DFT results

Q: What does LAK give for SrCaTa$_2$O$_6$ [P4/mmm, no. 123]?
A: The N(E) within ~0.2 eV of E$_F$ is 0.249 states/eV per atom.

Task: estimate the PET-OMAD-S (machine-learned potential) result for C40 chromium disilicide [P6$_2$22, no. 180] (1.5 GPa) (remark: without LO-TO splitting).
Answer: ω$_{max}$(Γ) 472 cm-1
In experiments on CrSi2 (P6222), the highest zone-centre phonon is 456 cm⁻¹ (the highest Raman-active mode, at 295 K, by Raman spectroscopy, on a single crystal).